DFT results

When arsenopyrite-type iridium pernitride (+0.75% [100] uniaxial strain) is calculated with hybrid DFT (HSE06), the computed smallest direct gap is 1.833 eV, the energy relative to the unstrained cell is 1.246 meV/atom and the uniaxial stress, positive in tension is 5.920 GPa. We ran hybrid DFT (HSE06) on YCd₂SbO₆ in No. 146 (fixed YCd₂AsO₆ cell) and found that its computed smallest direct gap is 4.011 eV. We ran hybrid DFT (HSE06) on wurtzite beryllium oxide in No. 186 (+2% [11̄00] uniaxial strain) and found that its computed smallest direct gap is 9.408 eV. Measurements on unstrained BeO (P63mc) find a band gap of 10.6 eV. We ran TASK on ScGaN2 in Cm (-1% uniaxial strain along [010]) and found that its computed smallest direct gap is 3.146 eV. We ran TASK on ZnCd₂Se₃ in No. 156 (-1% [0001] uniaxial strain) and found that its computed smallest direct gap is 2.042 eV. Experiment gives unstrained ZnCd2Se3 (alloy, P63mc) a band gap of 1.99 eV (295 K, photoluminescence). When Mg₂SeTe in No. 123 (shear strain of +3.38% between the [100] and [001] directions) is calculated with DFT-PBEsol, the computed smallest direct gap is 0.774 eV. When Y₂Sc₂InN₅ in No. 71 is calculated with RS-DDH, the computed smallest direct gap is 1.580 eV. We ran HSE06+D3(BJ) on C₂Cl₄S₂ in No. 14 (pressure: 6 GPa) and found that its computed smallest direct gap is 4.001 eV. We ran hybrid DFT (HSE06) on Ge₃Si in No. 115 (pressure: 8 GPa) and found that its computed smallest direct gap is 1.154 eV. We ran MS1 on Pb₃SeTe₂ in No. 15 and found that its computed smallest direct gap is 0.689 eV. When ZnMoO₄ (zinc molybdate) in No. 88 (pressure: 4 GPa) is calculated with hybrid DFT (HSE06), the computed smallest direct gap is 3.388 eV. When ZnMoO4 (wolframite, P2/c) at ambient pressure is measured, the band gap is 3.22 eV. When Sr₂CdO₂Br₂ in No. 12 is calculated with DFT (LDA), the computed smallest direct gap is 3.314 eV. When ZnSe in P3m1 is calculated with PBEsol0, the computed smallest direct gap is 2.974 eV. As measured, ZnSe (F-43m) has a band gap of 2.7 eV (p-type). When BaScGaTe₄ in No. 111 (fixed BaAlGaTe₄ cell) is calculated with hybrid DFT (HSE06), the computed smallest direct gap is 2.450 eV. We ran hybrid DFT (HSE06) on K2PtSb2 in Cmcm and found that its computed smallest direct gap is 1.116 eV. When In₂AlBN₄ in No. 82 is calculated with PBEsol+D3(BJ), the computed smallest direct gap is 1.699 eV. When Ag₂WTe₄ in No. 121 is calculated with hybrid DFT (HSE06), the computed smallest direct gap is 1.222 eV and the hole mass (harmonic mean over directions) is 0.472 m_e. We ran GW (G₀W₀@r2SCAN) on Ag₂S (silver sulphide) in No. 63 and found that its computed smallest direct gap is 1.921 eV. When Ag2S (P21/c) is measured, the band gap is 1.1 eV. We ran DD-RSH-CAM on Na₂Pd₃O₄ in No. 71 (-2% [001] uniaxial strain) and found that its computed smallest direct gap is 2.890 eV. When Mg₂ZnAs₂ in No. 156 is calculated with hybrid DFT (HSE06), the computed smallest direct gap is 1.460 eV. We ran HLE16 on Li2GeSSe2 in Cmc21 and found that its computed smallest direct gap is 2.291 eV. We ran HISS on YSeO3F in P21/m and found that its computed smallest direct gap is 6.374 eV. We ran RS-DDH on pyrite-type GeN₂ ((001) biaxial strain, ε_∥ = +1.5%, ε_⊥ = 0) and found that its computed smallest direct gap is 3.881 eV. We ran hybrid DFT (HSE06) on Ga₃AlBAs₅ in No. 160 and found that its computed smallest direct gap is 0.713 eV and its hole mass (harmonic mean over directions) is 0.167 m_e.